* Au2CaIn (P63/mmc, #194): SevenNet-l3i5 (machine-learned potential) V/N 23 Å³/atom
* Al2LaO6Y (Imm2, #44): DFT-PBEsol V/N 10 Å³/atom
* VNi3 (P63/mmc): DFT-PBEsol V/N 11 Å³/atom; vs lab value: VNi3 (I4/mmm): volume 11.14 Å³/atom (diffraction)
* CuNi4 (I4/mmm, #139): DFT (r2SCAN) V/N 11 Å³/atom
* Mo4Si3V (I4/mcm, #140): SevenNet-l3i5 (machine-learned potential) V/N 14 Å³/atom
* Al2CuPtRu2 (Cmmm, #65): BLYP V/N 14 Å³/atom
* Ba3O6Sc2 (I4/mmm, #139): DFT (r2SCAN) V/N 17 Å³/atom
* GaHfRu2Sc2 (I4/mmm, #139): DFT (r2SCAN) V/N 17 Å³/atom
* Br6CdCsY (P312, #149): DFT (r2SCAN) V/N 41 Å³/atom
* Ba4Mo2O3S5 (C2/m, #12): DFT-PBEsol V/N 20 Å³/atom
* CoFe3NiPt5 (Pm, #6): BEEF-vdW V/N 14 Å³/atom
* Nb2Pt (C2/m, #12): optPBE-vdW V/N 17 Å³/atom
* Cu4S6SiSn (Cm, #8): DFT (r2SCAN) V/N 19 Å³/atom
* YTeO (Cmce): DFT (r2SCAN) V/N 21 Å³/atom
* ordered Co2Si0.25Ge0.75 (Pm, #6): SevenNet-l3i5 (machine-learned potential) V/N 11 Å³/atom
* Mg2O8V2Zn (C2/m, #12): DFT (LDA) V/N 11 Å³/atom